Task: estimate the DFT (PBEsol) result for a neutral C-on-Pb antisite (next to 2 C) in Pb4C3Ge (P-4m2) (32-atom cell).
Answer: DOS near E$_{F}$ (about ±0.4 eV) 0.213 states/eV per atom

Task: estimate the r2SCAN+rVV10 result for a neutral Hf vacancy in HfTa2NbC4 (Cmmm) (32-atom cell).
Answer: DOS near E$_{F}$ (about ±0.4 eV) 0.254 states/eV per atom

Task: estimate the DFT (PBEsol) result for NaTiNBr (R3m).
Answer: DOS near E$_{F}$ (about ±0.4 eV) 0.469 states/eV per atom, spin polarization ratio near the Fermi energy 36.87 % and max. atomic spin moment m$_{s}$ 0.704 μ_B

Task: estimate the rev-vdW-DF2 result for NbWS3Se (P3m1) (remark: doubtful).
Answer: DOS near E$_{F}$ (about ±0.4 eV) 0.387 states/eV per atom

Task: estimate the r2SCAN+SOC result for niobium-site antimony (site 4 of 5) in Nb$_{5}$TaZr$_{2}$N$_{5}$ (#25) (site fraction 1/10).
Answer: DOS near E$_{F}$ (about ±0.4 eV) 0.459 states/eV per atom

Q: What does PBE+D3(BJ) give for a neutral Te vacancy in HfSiTe (P4/nmm) (24-atom cell)?
A: The DOS near E$_{F}$ (about ±0.4 eV) is 0.328 states/eV per atom.

Task: estimate the SCAN result for a neutral copper interstitial in CuSrP (#194) (periodic cell with 24 atoms).
Answer: DOS near E$_{F}$ (about ±0.4 eV) 0.191 states/eV per atom

Task: estimate the RPBE result for copper manganese tin sulfide (#42).
Answer: DOS near E$_{F}$ (about ±0.4 eV) 0.156 states/eV per atom, spin polarization ratio near the Fermi energy 13.30 % and max. atomic spin moment m$_{s}$ 4.041 μ_B
Measurements on Cu2MnSnS4 (I-42m) find an ordered moment of 4.28 μB (single crystal, for Mn, 2 K, single-crystal neutron diffraction).

Task: estimate the DFT (PBE) result for nitrogen-site oxygen (next to 2 Hf and 4 Zr) in ordered Hf$_{0.2}$Zr$_{0.8}$N (#87) (site fraction 1/20).
Answer: DOS near E$_{F}$ (about ±0.4 eV) 0.339 states/eV per atom

Q: What does DFT (PBEsol) give for CoAgAl2 (P4/mmm) (under -2.4% of biaxial strain in the (001) plane (on the ordered crystal's own axes))?
A: The DOS near E$_{F}$ (about ±0.4 eV) is 0.398 states/eV per atom, the spin polarization ratio near the Fermi energy is 9.97 % and the max. atomic spin moment m$_{s}$ is 0.412 μ_B.

Task: estimate the PW91 result for Mo$_{2}$WTaGe$_{4}$Si$_{4}$ (#44).
Answer: DOS near E$_{F}$ (about ±0.4 eV) 0.296 states/eV per atom

Q: What does DFT (PBEsol) give for gold-site platinum in AuPd (#166) (in-plane biaxial strain of +0.8%, (0001) orientation (pseudocubic {111}), 1-in-16 substitution) (remark: doubtful)?
A: The DOS near E$_{F}$ (about ±0.4 eV) is 0.743 states/eV per atom.